{"formula": "Ni2PtPd", "sg": "C2/m", "case": "-1% isotropic strain within the (001) plane", "xc": "PBEsol", "a [Å]": 8.404, "unit cell dimension b [Å]": 2.639, "cell length c [Å]": 4.659, "ρ [g/cm^3]": 13.66, "mean distance to the closest neighbouring atom [Å]": 2.570, "min. Pt–1NN distance [Å]": 2.569}
{"formula": "MnBr2", "sg": "C2/m", "case": "under an applied pressure of 4.5 GPa", "experiment": "MnBr2 (hexagonal, P-3m1) at ambient pressure: density = 4.38 g/cm³", "xc": "rev-vdW-DF2", "a [Å]": 6.398, "unit cell dimension b [Å]": 3.701, "cell length c [Å]": 5.810, "ρ [g/cm^3]": 5.185, "mean distance to the closest neighbouring atom [Å]": 2.619, "min. Mn–1NN distance [Å]": 2.619}
{"formula": "SnGeO4", "sg": "Cmmm", "xc": "WC", "remark": "without LO-TO splitting", "highest optical phonon frequency at Γ [cm⁻¹]": 757}
{"formula": "K2TaNbO6", "sg": "P4/mmm", "case": "shear strain of +3.6% between the [100] and [001] directions", "xc": "PBEsol", "remark": "without LO-TO splitting", "highest optical phonon frequency at Γ [cm⁻¹]": 818}
{"formula": "rock-salt CsH", "experiment": "volume = 32.40 Å³/atom (diffraction)", "xc": "PET-OMAD-S (machine-learned potential)", "average volume per atom [Å³/atom]": 30.6}
{"formula": "A-type Y2O3", "experiment": "Y2O3 (Ia-3): volume = 14.87 Å³/atom (diffraction)", "xc": "PBE", "average volume per atom [Å³/atom]": 13.8}
{"formula": "Zn2PI", "sg": "R3m", "xc": "revPBE", "remark": "doubtful: it includes the strain energy of another functional's geometry", "formation energy per atom [eV/atom]": -0.32}
{"formula": "Ti4AlN3", "sg": "P63/mmc", "case": "+1.6% biaxial strain in (0001), no Poisson relaxation", "xc": "GFN1-xTB (tight binding)", "strain energy per atom [meV atom⁻¹]": 7.430, "mean biaxial stress (tension positive) [GPa]": 6.863}
{"formula": "LaSb5O12", "sg": "R-3m", "case": "+0.5% isotropic strain within the (0001) plane", "experiment": "unstrained LaSb5O12 (R-3m): a = 7.271, c = 16.467 Å (single crystal, 295 K, single-crystal XRD)", "xc": "PBEsol", "a [Å]": 7.345, "cell length c [Å]": 16.41, "ρ [g/cm^3]": 6.106, "mean distance to the closest neighbouring atom [Å]": 2.029, "min. O–1NN distance [Å]": 1.988, "maximum first-shell bond length around oxygen [Å]": 1.995}
{"formula": "SnGeF8", "case": "2D form, using the TiSnF8 cell parameters", "xc": "PBE", "remark": "doubtful", "E_vac − E_CBM [eV]": 6.69}
{"formula": "SnSiO4", "sg": "P21212", "xc": "PBEsol+D3", "remark": "doubtful", "hole effective mass (harmonic mean over directions) [mₑ]": 2.109}
{"formula": "In2Ga3As5", "sg": "R3m", "case": "+1% isotropic strain within the (0001) plane", "xc": "PW91", "strain energy per atom [meV atom⁻¹]": 1.908, "mean biaxial stress (tension positive) [GPa]": 1.119}
{"formula": "LaBi2Pb", "sg": "P4/mmm", "xc": "PET-OMat-S (machine-learned potential)", "formation energy per atom [eV/atom]": -0.53}
{"formula": "AlNbCo6", "sg": "P4/mmm", "xc": "PBEsol", "total magnetic moment per atom [Bohr magnetons per atom]": 0.21}
{"formula": "CoPt7Si8", "sg": "Pm", "xc": "PET-OMat-S (machine-learned potential)", "lowest zone-center optical phonon frequency (negative if imaginary) [cm⁻¹]": 10.64}
{"formula": "MoRu3", "sg": "P3m1", "xc": "PBE", "average volume per atom [Å³/atom]": 14.3}
{"formula": "AgGaSeS", "sg": "I212121", "xc": "r²SCAN", "hole effective mass (harmonic mean over directions) [mₑ]": 0.413}
{"formula": "WMoS2Se2", "sg": "P3m1", "xc": "r²SCAN+rVV10", "average volume per atom [Å³/atom]": 19.3}
{"formula": "cubic SrHfO3", "sg": "Pm-3m", "experiment": "SrHfO3 (Pnma): band gap = 6.1 eV (film, spectroscopic ellipsometry)", "xc": "GW (G0W0 from LDA)", "calculated minimum direct band gap [eV]": 6.137}
{"formula": "In6P5As", "sg": "C222", "case": "-0.8% biaxial strain in the (001) plane", "xc": "PET-MAD-S 1.6 (machine-learned potential)", "lowest zone-center optical phonon frequency (negative if imaginary) [cm⁻¹]": 59.90}
{"formula": "Ca3BaS", "sg": "Pm-3m", "xc": "HSE06", "calculated VBM–CBM gap [eV]": 0.00}
{"formula": "InAlPSb", "sg": "P3m1", "xc": "revPBE+D3(BJ)", "mean density of states in a window of roughly ±0.2 eV centred on EF [states/eV per atom]": 0.071}
{"formula": "MoTe2", "case": "2D form", "xc": "rev-vdW-DF2", "electron band mass [mₑ]": 0.58}
{"formula": "Mg4CdO5", "sg": "Immm", "case": "under an applied pressure of 8 GPa", "xc": "SevenNet-l3i5+D3(BJ) (machine-learned potential)", "lowest zone-center optical phonon frequency (negative if imaginary) [cm⁻¹]": 102.6}